| formula | space group | case | experiment | theory | remark | result |
|---|---|---|---|---|---|---|
| Fe₃C | Pnma, orthorhombic | (100) plane strained biaxially by -1.5% | - | PBEsol | doubtful | density of states N(E) averaged over approximately E_F ± 0.4 eV 0.927 states/eV per atom; strain energy per atom 5.639 meV per atom; mean biaxial stress (tension positive) -6.576 GPa |
| ScY2Al2N5 | R3m | - | - | SevenNet-l3i5 (machine-learned potential) | - | V/N 14.4 Å^3/atom |
| stannite-type Cu₂ZnSnS₄ | - | - | Cu2ZnSnS4 (I-4): volume = 20.02 Å³/atom (293 K, diffraction) | MACE-MPA-0 (machine-learned potential) | - | V/N 20.4 Å^3/atom |
| ScIn2P2As | P-6m2 | - | - | LDA | - | calculated energy band gap 0.00 eV |
| NaPd₃ | I4/mmm, tetragonal | (001) plane strained biaxially by +2% | - | PET-OMat-S (machine-learned potential) | - | V/N 16.4 Å^3/atom |
| Tm₂Dy₂Ni₄Sn₇ | I4/mmm, tetragonal | - | - | PBE | - | formation energy from the elements -0.51 eV per atom |
| RuAl₂ | P3̄m1, trigonal | - | - | rVV10 | - | formation energy from the elements -0.28 eV per atom |
| BiTeCl | P6₃mc, hexagonal | (0001) plane strained biaxially by -1% | - | PBE+D3(BJ) | - | V/N 32.1 Å^3/atom |
| Co₃NiSi₈ | C2/m, monoclinic | (001) plane strained biaxially by +1% | - | GFN1-xTB (tight binding) | - | V/N 14.0 Å^3/atom |
| CdGeP₂ | R3m, rhombohedral | - | CdGeP2 (I-42d): volume = 22.15 Å³/atom (diffraction) | PBEsol | - | V/N 22.7 Å^3/atom |
| WS3 | P-421m | at 1.5 GPa | - | rev-vdW-DF2 | - | lattice parameter along the a axis 10.96 Å; length of lattice vector c 3.656 Å; calculated density 4.239 g/cm3; nearest-neighbor distance averaged over all atoms 2.176 Å; min. S–1NN distance 2.133 Å; maximum distance from S to its first-shell neighbors 2.307 Å |
| Zr₂TiMoSi₈ | P2, monoclinic | - | - | LAK | doubtful: it includes the strain energy of another functional's geometry | formation energy from the elements -0.36 eV per atom |